Crystal & Space group & System & Functional & Remark & Result & expt. \\
\hline
HfZrO₄ & #59 & biaxial ε∥ = +1.6%, (001) plane & GGA-PBE & - & volume 11.7 Å3/atom & - \\
NaI & I41/amd & - & PET-OMAD-S (machine-learned potential) & doubtful: it includes the strain energy of another functional's geometry & formation energy per atom -1.25 eV per atom & NaI (Fm-3m): formation enthalpy -69.5 kcal/mol (298 K) \\
VNbCN & #160 & - & MACE-MPA-0 (machine-learned potential) & - & volume 10.1 Å3/atom & - \\
Co₃RhAl₄ & #229 & biaxial ε∥ = -1.5%, (110) plane & GGA-PBE & - & density of states N(E) averaged over approximately EF ± 0.2 eV 0.397 states/eV per atom; mean biaxial stress (tension positive) -6.257 GPa & - \\
Sb₂O₅ & #14 & biaxial ε∥ = -0.8%, (100) plane & PET-MAD-S 1.6 (machine-learned potential) & - & volume 11.4 Å3/atom & unstrained Sb2O5 (C2/c): volume 11.37 Å³/atom (diffraction) \\
AlBP₂ & #160 & - & PET-OMat-S (machine-learned potential) & - & formation energy per atom -0.23 eV per atom & - \\
InAl₅P₆ & #8 & - & PBE+D3(BJ) & doubtful & effective mass of electrons 0.35 m_0 & - \\
WMoO₆ & #11 & biaxial ε∥ = +2%, (001) plane & HSE06@PBE & - & computed VBM–CBM gap 1.74 eV & - \\
WTe2 & - & sheet & PBEsol+SOC & - & electron affinity 3.61 eV & - \\
In₃GaSe₃S & #156 & - & HSEsol & - & computed VBM–CBM gap 1.08 eV & - \\
Ru4Ge3Si & R3 & - & PET-OMat-S (machine-learned potential) & - & Voigt–Reuss–Hill shear modulus 74.19 GPa; modulus of elasticity (Hill average) 194.6 GPa; elastic stiffness coefficient c11 289.6 GPa; elastic stiffness coefficient c12 122.7 GPa; elastic stiffness coefficient c13 102.1 GPa; elastic stiffness coefficient c33 316.6 GPa & - \\
AgTaO₃ & #167 & uniaxial [11̄00] strain of +4.5% & r2SCAN+rVV10 & - & volume 12.2 Å3/atom & unstrained AgTaO3 (R3c): volume 12.10 Å³/atom (diffraction) \\
LiBeAs & #194 & using the LiBeSb cell parameters & HSE06@PBE & - & computed VBM–CBM gap 2.09 eV & - \\
SnSi₂O₆ & #5 & - & PET-OMat-S (machine-learned potential) & - & volume 14.9 Å3/atom & - \\
HfW₃S₄O₄ & #65 & - & MACE-MPA-0 (machine-learned potential) & doubtful: it relaxed to a cell whose proportions differ from the given one's by over 8% & Voigt–Reuss–Hill shear modulus 41.39 GPa; modulus of elasticity (Hill average) 108.8 GPa & - \\
Rb₅AgTe₃ & #189 & - & r²SCAN & - & effective mass of electrons 0.29 m_0 & - \\
Pb₂SSe & #129 & Pmn2₁ symmetry before optimization & rev-vdW-DF2 & - & crystallographic density Dx 7.804 g/cc; ⟨dNN⟩ 2.989 angstrom; unit-cell edge length a 4.288 angstrom; length of lattice vector c 12.16 angstrom; minimum nearest-neighbour distance for Pb 2.962 angstrom & - \\
In₂SeS & #8 & - & PBEsol+D3(BJ) & - & computed VBM–CBM gap 0.37 eV & - \\
GaAlAsSb & R3m & - & rev-vdW-DF2 & - & crystallographic density Dx 4.575 g/cc; ⟨dNN⟩ 2.534 angstrom; unit-cell edge length a 4.224 angstrom; length of lattice vector c 20.68 angstrom; avg. NN distance at the As site (4 neighbors) 2.537 angstrom & - \\
CdCrSe₂ & #160 & - & LDA & - & formation energy per atom -0.15 eV per atom & - \\
NbW₃S₃Se₅ & #6 & biaxial ε∥ = +3.6%, (001) plane & PBE+D3(BJ) & - & maximum first-shell bond length around niobium 2.615 angstrom; strain perpendicular to the (001) plane -1.111 % & - \\
AlB3N4 & Amm2 & at 2 GPa & r2SCAN+rVV10 & doubtful & direction-averaged hole mass mh (harmonic mean) 1.329 m_0 & - \\
CuPt-ordered In₂SbAs & #160 & - & PW91 & - & computed VBM–CBM gap 0.00 eV & InAs0.50Sb0.50 (alloy, zinc blende, F-43m): band gap 0.11 eV (film, 5 K, magneto-infrared transmission) \\
ZnReS₄ & #10 & - & PET-OMat-S (machine-learned potential) & - & volume 17.4 Å3/atom & - \\